Calculated properties

Compound & Symmetry & Method & Density of states within about 0.2 eV of the Fermi energy [states/eV per atom] & Spin polarisation near the Fermi level [%] & Maximum spin magnetic moment on a single atom [μ_B] & measured \\
\hline
hcp Co & P63/mmc & PBE & 0.881 & -66.08 & 1.732 & ordered moment = 1.71 μB (powder, for Co) \\